1. Ti3MoGa2 in P-3m1: r2SCAN bulk modulus 153 GPa
2. InCr3Tc2Se8 in R-3m: r2SCAN bulk modulus 78 GPa
3. Ag2HgSiS4 in Pna21: r2SCAN bulk modulus 58 GPa
4. MnFeGa2 in P4/mmm: r2SCAN+rVV10 bulk modulus 127 GPa
5. Fe6Ti4O15 in P-1: r2SCAN+U bulk modulus 191 GPa
6. NiPdSi2 in P21/m: r2SCAN bulk modulus 172 GPa
7. B11 TiAu: PBEsol bulk modulus 163 GPa
8. Li2In2SiS6 in Cc: r2SCAN bulk modulus 30 GPa
9. zirconium silicon telluride (ZrSiTe) in P4/nmm: LDA bulk modulus 81 GPa; vs experiment: bulk modulus = 40.9 GPa (single crystal, high-pressure single-crystal X-ray diffraction)
10. Ba4OF3 in R-3m: r2SCAN bulk modulus 39 GPa
11. kesterite-type Cu2ZnSiTe4: r2SCAN bulk modulus 56 GPa
12. Sm4SnS2 in Cmcm: r2SCAN bulk modulus 75 GPa
13. Th2Cu2Sn in Cmmm: r2SCAN+rVV10 bulk modulus 92 GPa
14. Ba4Zr3O10 in I4/mmm: r2SCAN bulk modulus 138 GPa
15. ordered CdTe0.25Se0.75 in P-43m: r2SCAN+rVV10 bulk modulus 51 GPa
16. erbium disilicate (Er2Si2O7) in C2/m: r2SCAN bulk modulus 157 GPa
17. Cu3SiO4 in Cccm: r2SCAN+U bulk modulus 106 GPa
18. PdAs2 in Pa-3: r2SCAN bulk modulus 122 GPa
19. Ag2InBS4 in I-4: r2SCAN+rVV10 bulk modulus 76 GPa
20. Cu3Ga3Te4Se2 in C2: r2SCAN+rVV10 bulk modulus 62 GPa
21. Mg2In2S5 in P-3m1: r2SCAN+rVV10 bulk modulus 43 GPa
22. Pr2N in P-3m1: r2SCAN bulk modulus 57 GPa
23. BaNi2Si2 in Cmcm: r2SCAN bulk modulus 70 GPa
24. AgZnInS3 in Cm: r2SCAN+rVV10 bulk modulus 68 GPa
25. TbAl4 in Imma: r2SCAN bulk modulus 83 GPa
26. Li2SnSe3 in Cmc21: r2SCAN+rVV10 bulk modulus 31 GPa
27. AcPtAl3 in I4mm: r2SCAN bulk modulus 93 GPa
28. Ba2Si5N8 in Pmn21: r2SCAN bulk modulus 174 GPa
29. Nb3AsTe3 in P63/m: r2SCAN bulk modulus 72 GPa
30. X2-scandium oxyorthosilicate: r2SCAN+rVV10 bulk modulus 121 GPa
31. Cu2InAlO4 in P-3m1: r2SCAN bulk modulus 158 GPa
32. Gd2W4O15 in P-1: r2SCAN+U+rVV10 bulk modulus 77 GPa